Calculated properties

formula	space group	system	theory	remark	result	measured
ZrSnSe2S2	Cmmm	1 + 1 superlattice	PBEsol	-	theoretical density 4.862 g cm⁻³; average nearest-neighbour interatomic distance 2.574 Å; lattice constant a 8.595 Å; lattice parameter b 8.977 Å; c lattice constant 3.824 Å; avg. distance from S to its 3 NNs 2.566 Å	-
Al2MnNi	P4/mmm	-	LDA	doubtful: it includes the strain energy of another functional's geometry	formation enthalpy -0.44 eV/atom	-
Eu2STe	P4/mmm	-	PET-OMat-S (machine-learned potential)	-	elastic stiffness coefficient c44 18.94 GPa; maximum zone-centre phonon frequency ω_max of the modelled cell 148.7 1/cm	-
Y2In	P63/mmc	-	PBE	-	formation enthalpy -0.41 eV/atom	-
Cd4TeSSe2	P2/m	2 + 2 superlattice	PBE	-	avg. distance from S to its 6 NNs 2.965 Å; avg. distance from Te to its 6 NNs 2.993 Å	-
TaSnSe4	P2/m	-	PBE	-	density of states within about 0.4 eV of the Fermi energy 0.362 states/eV per atom	-
Nb2TiMoN4	P-3m1	1 + 1 superlattice	PBEsol	-	formation enthalpy -1.38 eV/atom	-
WMoS2Te2	P3m1	-	r2SCAN+rVV10	-	me* 0.55 m0	-
CdI2	-	2D sheet, two layers, parallel, I over a deeper I	PBE+D3(BJ)	-	lattice constant a 4.241 Å; average nearest-neighbour interatomic distance 3.003 Å; thickness between the outermost atoms 10.34 Å; vertical separation of the two layer centers 6.862 Å	-
InS	-	2D sheet, two layers, turned 180°, S over a hollow	HSE06	-	calculated lowest direct bandgap 2.271 eV	-
MnP-type PdSi	Pnma	-	PBEsol	-	volume 14.5 Å³/atom	volume = 14.65 Å³/atom (diffraction)
CsRbCa2Y2Te6	C2/m	2 + 2 superlattice	PBE	-	formation enthalpy -1.33 eV/atom	-
GaSe	-	sheet	rVV10	-	E_vac − E_VBM 5.99 eV	-
In2SeS	-	2D sheet, two layers, turned 180°, Se over S	PET-MAD-S 1.6+D3(BJ) (machine-learned potential)	-	adhesion energy between the two layers 0.150 J m-2	-
HfN	P63/mmc	-	LAK	-	density of states within about 0.4 eV of the Fermi energy 0.243 states/eV per atom	-
Sn2Ge2SSe3	Pm	2 + 2 superlattice	LDA	-	calculated electronic band gap 0.48 eV	-
BiSbTe3	-	2D sheet, two layers, parallel, Te over Te	r2SCAN	doubtful	electron affinity (EA) 4.21 eV	-
MgCdZn2S3Te	Pmm2	2 + 2 superlattice	PBE	-	calculated electronic band gap 0.60 eV	-
anti-Ruddlesden–Popper Ca4As2O	I4/mmm	-	revPBE	-	hole conductivity effective mass (directional harmonic mean) 0.350 m0	-
WSeS	R3m	1 + 1 superlattice	PBE+D3(BJ)	-	volume 18.5 Å³/atom	-
Al2SeS	-	2D sheet, two layers, parallel, Se over S	r2SCAN+D4	-	calculated electronic band gap 2.11 eV	-
Sr2SeS	P4/nmm	4 + 4 superlattice	PBE	-	calculated electronic band gap 2.21 eV	-
YBiO2Cl2	P4mm	1 + 1 superlattice	LDA	-	me* 0.28 m0	-
NaAgAu2O2	Cmme	2 + 2 superlattice	PBEsol	-	me* 1.11 m0	-